Within DFT (r2SCAN), BaSO4 (barium sulphate) (#141) is found to have a theoretical density of 4.48 g/cc and an energy of cohesion of 5.14 eV/atom. In experiments on BaSO4 (Pnma), the cohesive energy is 2929 kJ/mol (298 K, standard enthalpy of atomisation). In experiments on BaSO4 (orthorhombic, Pnma), the density is 4.5 g/cm³ (298 K). SrFe2O4 (#36) was studied in DFT (r2SCAN), where its net magnetization equals 0.00 μB/atom. Ti2VH7 (Cmcm) was studied in DFT (r2SCAN), where its largest local moment equals 0.69 μB, its Js equals 0.14 T, its abs(P(EF)) equals 14 % and its energy by which FM order is favored over the best competing order equals 14.7 meV per magnetic atom. Hf2SnO6 (#60) (start: r²SCAN) was studied in G0W0 from r2SCAN, where its minimum direct gap from r²SCAN-based G₀W₀ equals 6.11 eV and its energy difference between the lowest direct and fundamental quasiparticle gaps (G₀W₀, r²SCAN starting point) equals 0.00 eV. Within r2SCAN+rVV10, tetragonal TlSe (I4/mcm) is found to have a shear modulus μ of 15 GPa and a modulus of elasticity in tension of 39 GPa. BaSnH3 (#12) was studied in hybrid DFT (HSE06), where its V/N equals 19.7 Å³/atom. Ba2HfSiO6 (#225) was studied in PBE0, where its V/N equals 12.3 Å³/atom. Na4Bi2HgO8 (P2) was studied in DFT (r2SCAN), where its V/N equals 14.2 Å³/atom. La2CeO5 (#11) was studied in a learned potential, on a structure that the potential relaxed and DFT didn't, where its mean atomic volume of the structure optimised with a machine-learned potential and not with DFT equals 15.59 Å³/atom, its MLFF formation energy E_form of the MLFF-optimised structure without DFT re-optimisation equals -3.767 eV/atom and its machine-learned force field energy above the hull of competing phases (MLFF-optimised geometry, not optimised by DFT) equals 8 meV/atom. Within r2SCAN+rVV10, GdMgPtPb (F-43m) is found to have a formation enthalpy of -0.49 eV/atom. Within DFT (r2SCAN), KAuTe (#74) is found to have a V/N of 35.2 Å³/atom. Experiment gives KAuTe (P63/mmc) a volume of 30.36 Å³/atom (diffraction). Within DFT (r2SCAN), CsNaCu2Se2 (#164) is found to have a net magnetization of 0.00 μB/atom. Within DFT (r2SCAN), BaRu2O6 (P-31m) is found to have a theoretical density of 5.38 g/cc, an E_hull (compound itself excluded from the hull) of -37 meV/atom and an energy of cohesion of 5.19 eV/atom. Within r2SCAN+U+rVV10, MnPdCl6 (P-31m) is found to have a formation enthalpy of -0.90 eV/atom. Within GW (G0W0 from r2SCAN), Zn3PCl3 (#6) is found to have a computed Eg of 3.33 eV. LiScSe2 (#166) was studied in DD-r2SCANH with spin-orbit coupling, where its computed Eg equals 2.14 eV. SrLu2O4 (strontium lutetium oxide) (#63) was studied in hybrid DFT (HSE06), where its computed Eg equals 4.70 eV. Within DFT (r2SCAN), TiNbTc (#62) is found to have a V/N of 16.1 Å³/atom. K2PtO3 (#12) was studied in DFT-PBE, where its computed minimum direct band gap equals 0.96 eV. Within r2SCAN+rVV10, KMgBi (P4/nmm) is found to have a theoretical density of 4.57 g/cc, an E_hull (compound itself excluded from the hull) of -153 meV/atom and an energy of cohesion of 2.38 eV/atom. Within DFT-PBE, Ba2TiNbO6 (Fm-3m) is found to have a formation enthalpy of -2.99 eV/atom. Within r2SCAN+rVV10, Li15Gd2Cu3 (#123) (remark: the magnetic order is undecided) is found to have a largest local moment of 7.13 μB, a Js of 0.44 T and an abs(P(EF)) of 6 %. Ca3Al6(BO3)8 (#155) was studied in DFT (r2SCAN), where its V/N equals 10.8 Å³/atom. Within DFT (r2SCAN), Li3LuF6 (#146) is found to have a theoretical density of 4.81 g/cc and an energy of cohesion of 5.03 eV/atom. BaPbFe2O6 (P4/mmm) was studied in DFT (r2SCAN), where its formation enthalpy equals -1.76 eV/atom. smithsonite (zinc(II) carbonate) (#167) was studied in DFT (r2SCAN), where its theoretical density equals 4.46 g/cc, its E_hull (compound itself excluded from the hull) equals -101 meV/atom and its energy of cohesion equals 5.10 eV/atom. As measured, it has a density of 4.45 g/cm³ (smithsonite, natural mineral, typical average). Within DFT (r2SCAN), Th2NpSi2 (#127) is found to have a formation enthalpy of -0.64 eV/atom. NaTaO3 (sodium metatantalate) (#148) was studied in DFT (r2SCAN), where its net magnetization equals 0.00 μB/atom. Within DFT (r2SCAN), Y6OsInSn (Immm) is found to have a V/N of 28.4 Å³/atom. Within r2SCAN+U, CoICl (#24) is found to have a largest local moment of 2.55 μB, a Js of 0.00 T and an energy by which FM order is favored over the best competing order of -24 meV per magnetic atom. Within optB86b-vdW, PdSe6Br2 (#2) is found to have a theoretical density of 5.21 g/cc and an E_hull (compound itself excluded from the hull) of 26 meV/atom. Within G0W0 from r2SCAN (with r2SCAN's spin-orbit coupling added), RbTl4F5 (#87) is found to have a computed G0W0+SOC direct band gap of 4.60 eV and a computed difference between the direct and fundamental band gaps (G0W0+SOC) of 0.00 eV.